Computed values

According to DFT (PBE), BiFeSrBaSe$_{6}$ (F$\bar{4}$3m) (under 1 GPa pressure) has a lattice parameter along the a axis of 10.38 Å, a theoretical density of 5.716 g/cm^3, a mean nearest-neighbour distance of 2.705 Å, a shortest Bi nearest-neighbour distance of 2.773 Å, a first-shell Bi bond distance (max.) of 2.773 Å and a (V − V$_{0}$)/V$_{0}$ of -2.265 %.

According to DFT (PBE), ordered Cd$_{0.6}$Zn$_{0.4}$O (R$\bar{3}$m) (under uniaxial strain of +1% in the [0001] direction) has a lattice parameter along the a axis of 3.226 Å, a unit-cell edge length c of 40.52 Å, a theoretical density of 7.474 g/cm^3, a mean nearest-neighbour distance of 2.268 Å, a shortest Cd nearest-neighbour distance of 2.357 Å and a first-shell Cd bond distance (max.) of 2.375 Å.

At the DFT (PBEsol) level, ordered HgS$_{0.75}$Te$_{0.25}$ (I$\bar{4}$2m) shows a lattice parameter along the a axis of 6.048 Å, a unit-cell edge length c of 24.12 Å, a theoretical density of 7.724 g/cm^3, a mean nearest-neighbour distance of 2.584 Å, a shortest Te nearest-neighbour distance of 2.757 Å and a first-shell Te bond distance (max.) of 2.790 Å.

According to DFT (PBEsol), Al$_{8}$Cu$_{2}$Ni$_{5}$Ir (Cmmm) (under uniaxial strain of +2.4% in the [100] direction) has a lattice parameter along the a axis of 5.967 Å, a lattice parameter b of 8.125 Å, a unit-cell edge length c of 8.116 Å, a theoretical density of 6.993 g/cm^3, a mean nearest-neighbour distance of 2.500 Å and a shortest Ni nearest-neighbour distance of 2.463 Å.

According to DFT (PBEsol), NiPt$_{5}$Si$_{3}$ (Amm2) (-3% (001) biaxial strain) has a lattice parameter along the a axis of 3.380 Å, a lattice parameter b of 10.93 Å, a unit-cell edge length c of 6.733 Å, a theoretical density of 14.94 g/cm^3, a mean nearest-neighbour distance of 2.400 Å and a shortest Si nearest-neighbour distance of 2.318 Å.

According to DFT (r2SCAN), IrWO5 (Amm2) (+0.8% biaxial strain in the (001) plane) has a lattice parameter along the a axis of 3.810 Å, a lattice parameter b of 3.962 Å, a unit-cell edge length c of 12.36 Å, a theoretical density of 8.120 g/cm^3, a mean nearest-neighbour distance of 1.904 Å and a shortest O nearest-neighbour distance of 1.786 Å.

At the DFT (PBEsol) level, ReCsN$_{2}$F$_{2}$ (C2/c) shows a lattice parameter along the a axis of 9.232 Å, a lattice parameter b of 7.979 Å, a unit-cell edge length c of 6.511 Å, a theoretical density of 5.687 g/cm^3, a mean nearest-neighbour distance of 2.013 Å and an interaxial angle β in the conventional cell of 110.3 °.

According to DFT (PBEsol), TiNbMo2 (Imm2) (+1.6% biaxial strain in the (001) plane) has a lattice parameter along the a axis of 3.207 Å, a lattice parameter b of 4.493 Å, a unit-cell edge length c of 8.936 Å, a theoretical density of 8.581 g/cm^3, a mean nearest-neighbour distance of 2.699 Å and a shortest Ti nearest-neighbour distance of 2.762 Å.

At the DFT (PBEsol) level, Ni$_{2}$Pt (I4/mmm) shows a lattice parameter along the a axis of 2.649 Å, a unit-cell edge length c of 10.32 Å, a theoretical density of 14.32 g/cm^3 and a mean nearest-neighbour distance of 2.489 Å.

According to DFT (PBEsol), ordered Ta$_{0.5}$Nb$_{0.5}$N (Pmm2) (under 6 GPa pressure) has a lattice parameter along the a axis of 2.850 Å, a lattice parameter b of 2.912 Å, a unit-cell edge length c of 5.042 Å, a theoretical density of 11.98 g/cm^3, a mean nearest-neighbour distance of 2.196 Å and a shortest N nearest-neighbour distance of 2.187 Å.

According to DFT (PBE), MgGeO$_{3}$ (Cm) has a lattice parameter along the a axis of 12.70 Å, a lattice parameter b of 3.006 Å, a unit-cell edge length c of 6.061 Å, a theoretical density of 4.284 g/cm^3, a mean nearest-neighbour distance of 1.847 Å and an interaxial angle β in the conventional cell of 103.7 °. In the lab, MgGeO3 (ilmenite, R-3) shows a density of 4.97 g/cm³.

At the DFT (PBEsol) level, TaBiCa$_{2}$O$_{6}$ (P2$_{1}$/c) (under 16 GPa pressure) shows a lattice parameter along the a axis of 8.258 Å, a lattice parameter b of 5.230 Å, a unit-cell edge length c of 5.708 Å, a theoretical density of 7.627 g/cm^3, a mean nearest-neighbour distance of 2.053 Å and a shortest Bi nearest-neighbour distance of 2.186 Å.

According to DFT (PBE), FeB-type MnB (Pnma) has a lattice parameter along the a axis of 5.441 Å, a lattice parameter b of 2.981 Å, a unit-cell edge length c of 4.112 Å, a theoretical density of 6.548 g/cm^3, a mean nearest-neighbour distance of 1.982 Å and a shortest Mn nearest-neighbour distance of 2.162 Å. In the lab, it shows a = 5.563, b = 2.977, c = 4.147 Å (300 K, diffraction, on the paper's own axes) and a density of 6.45 g/cm³ (FeB type, directly measured, not X-ray, direct density measurement).

According to DFT (PBE), Zn8S7Se (P3m1) (-1.5% biaxial strain in the (0001) plane) has a lattice parameter along the a axis of 3.813 Å, a unit-cell edge length c of 25.55 Å, a theoretical density of 4.266 g/cm^3, a mean nearest-neighbour distance of 2.348 Å, a shortest Zn nearest-neighbour distance of 2.340 Å and a first-shell Zn bond distance (max.) of 2.467 Å.

According to DFT-LDA, Sn$_{2}$CGe (R3m) (+1.5% (0001) biaxial strain) has a lattice parameter along the a axis of 3.929 Å, a unit-cell edge length c of 19.54 Å, a theoretical density of 6.143 g/cm^3, a mean nearest-neighbour distance of 2.310 Å, a shortest Ge nearest-neighbour distance of 2.529 Å and a first-shell Ge bond distance (max.) of 2.613 Å.

At the DFT (PBEsol) level, Al$_{2}$MgS$_{4}$ (Pnma) (+1.5% (010) biaxial strain) shows a lattice parameter along the a axis of 12.67 Å, a lattice parameter b of 7.123 Å, a unit-cell edge length c of 5.998 Å, a theoretical density of 2.534 g/cm^3, a mean nearest-neighbour distance of 2.328 Å and a shortest S nearest-neighbour distance of 2.247 Å. Experimentally, Al2MgS4 (Pnma) has a = 12.511, b = 7.22, c = 5.921 Å (diffraction, on the paper's own axes).

According to DFT (PBE), PdAg$_{2}$O$_{2}$ (Immm) (under 8 GPa pressure) has a lattice parameter along the a axis of 2.964 Å, a lattice parameter b of 4.533 Å, a unit-cell edge length c of 9.775 Å, a theoretical density of 8.955 g/cm^3, a mean nearest-neighbour distance of 2.134 Å and a shortest Pd nearest-neighbour distance of 2.046 Å. In experiments on PdAg2O2 (Immm), a = 3.008 Å (X-ray powder diffraction, on the paper's own axes).

At the DFT (PBEsol) level, SrCaTi2O6 (I-42m) shows a lattice parameter along the a axis of 5.407 Å, a unit-cell edge length c of 7.809 Å, a theoretical density of 4.646 g/cm^3, a mean nearest-neighbour distance of 2.057 Å, a shortest O nearest-neighbour distance of 1.949 Å and a first-shell O bond distance (max.) of 1.952 Å.

At the DFT (PBE) level, Ge shows a lattice parameter along the a axis of 5.761 Å, a theoretical density of 5.046 g/cm^3 and a mean nearest-neighbour distance of 2.495 Å. When it is measured, a = 5.658 Å (diamond, table headed low temperature) and the density is 5.32 g/cm³ (diamond, 298 K).

According to DFT (PBE), Sn$_{8}$AuPd (C222) (+1% (001) biaxial strain) has a lattice parameter along the a axis of 6.643 Å, a lattice parameter b of 11.81 Å, a unit-cell edge length c of 6.552 Å, a theoretical density of 8.095 g/cm^3, a mean nearest-neighbour distance of 2.844 Å and a shortest Sn nearest-neighbour distance of 2.831 Å.

According to DFT (PBEsol), NbTa$_{5}$C$_{6}$ (Pmmm) (+1.5% (001) biaxial strain) has a lattice parameter along the a axis of 3.186 Å, a lattice parameter b of 4.509 Å, a unit-cell edge length c of 9.336 Å, a theoretical density of 13.24 g/cm^3, a mean nearest-neighbour distance of 2.223 Å and a shortest Ta nearest-neighbour distance of 2.218 Å.

At the DFT (PBEsol) level, BaSnP2O8 (C2/m) (+1.6% uniaxial strain along [001]) shows a lattice parameter along the a axis of 8.187 Å, a lattice parameter b of 5.239 Å, a unit-cell edge length c of 8.003 Å, a theoretical density of 4.328 g/cm^3, a mean nearest-neighbour distance of 1.683 Å and a shortest Sn nearest-neighbour distance of 2.009 Å. When BaSnP2O8 (C2/m) is measured, a = 8.214, b = 5.246, c = 7.894 Å (single crystal, single-crystal X-ray diffraction, on the paper's own axes). When unstrained BaSnP2O8 (C2/m) is measured, the density is 4.369 g/cm³ (single crystal, 298 K, X-ray density, single-crystal X-ray diffraction).

According to DFT (PBE), TaFeBa$_{2}$O$_{6}$ (P4/mmm) (-2% (001) biaxial strain) (remark: not the ground state) has a lattice parameter along the a axis of 3.957 Å, a unit-cell edge length c of 8.705 Å, a theoretical density of 7.400 g/cm^3, a mean nearest-neighbour distance of 2.147 Å, a shortest Ta nearest-neighbour distance of 1.979 Å and a first-shell Ta bond distance (max.) of 1.996 Å.

At the DFT (PBE) level, In$_{4}$Ni (Ccce) shows a lattice parameter along the a axis of 6.261 Å, a lattice parameter b of 12.18 Å, a unit-cell edge length c of 6.177 Å, a theoretical density of 7.305 g/cm^3, a mean nearest-neighbour distance of 2.704 Å and a shortest In nearest-neighbour distance of 2.704 Å.